1. tetragonal lanthanum aluminum germanide in I41md: r2SCAN meta-GGA (remark: doubtful) density of states within about 0.2 eV of the Fermi energy 0.187 states/eV per atom
2. trigonal Ti2S in P-3m1: DFT-LDA density of states within about 0.2 eV of the Fermi energy 0.573 states/eV per atom, mean Fermi speed 2.275 10⁵ m/s
3. monoclinic PtNi3Si4 in Pm, (001) in-plane biaxial strain of -1.5%: r2SCAN meta-GGA density of states within about 0.2 eV of the Fermi energy 0.265 states/eV per atom
4. trigonal magnesium germanium nitride in P3m1: PBE+D3(BJ) ΔE_f -0.45 eV atom⁻¹
5. orthorhombic Ag2NiGeO4 in Pmm2, (001) in-plane biaxial strain of +2%: PBE+U density of states within about 0.2 eV of the Fermi energy 0.237 states/eV per atom, degree of spin polarisation around E_F 33.48 %, maximum atom-resolved spin moment 1.577 μB
6. monoclinic Ge3CO8 in C2: DFT (PBEsol) minimum optical phonon frequency ω_min at the Γ point (imaginary modes negative) 97.78 1/cm
7. monoclinic Hf5Zr2N7 in C2/m: r2SCAN meta-GGA density of states within about 0.4 eV of the Fermi energy 0.289 states/eV per atom
8. orthorhombic IrNiSi2 in Pmn21: SevenNet-0 (machine-learned potential) (remark: doubtful: it relaxed to a cell whose proportions differ from the given one's by over 8%) atomic volume 13.4 Å³ per atom
9. hexagonal TiMoSe4 in P-6m2: PBE+D3(BJ) atomic volume 20.3 Å³ per atom
10. rhombohedral HfZrCN in R3m: DFT (PBE) a 3.269 Å, c 16.05 Å, density ρ 9.923 g/cm³, average nearest-neighbor distance 2.300 Å, minimum distance from Hf to its nearest neighbors 2.289 Å, longest Hf–X distance (X = first-shell neighbor) 2.305 Å
11. Li2CuClBr2 in P3m1: HSE03 computed E_g 3.81 eV
12. orthorhombic CoFe2Pt4Ni5 in Pmm2: MACE-MPA-0 (machine-learned potential) bulk modulus K 215 GPa
13. tetragonal niobium arsenide in I41md, (001) in-plane biaxial strain of +1.2%: DFT (PBE) (remark: without LO-TO splitting) highest phonon wavenumber at q = 0 (without LO–TO splitting) 252 1/cm; vs observed: unstrained NbAs (body-centred tetragonal, non-centrosymmetric (C4v), I41md): highest zone-centre phonon 275 cm⁻¹ (single crystal, 300 K, Raman spectroscopy)
14. cubic Ni3NCl3 in Pm-3m: PET-OMat-S (machine-learned potential) bulk modulus K 98 GPa
15. CdHg2Zn3O6 in Cm, +3% biaxial strain in the (100) plane: DFT (PBEsol) strain energy 7.685 meV/atom, half-trace of the in-plane stress tensor (compression negative) 3.022 GPa
16. trigonal HfMoCP in P3m1: DFT-LDA density ρ 9.969 g/cm³, average nearest-neighbor distance 2.292 Å, a 3.102 Å, c 6.343 Å, average distance from the P site to its 6 nearest neighbors 2.528 Å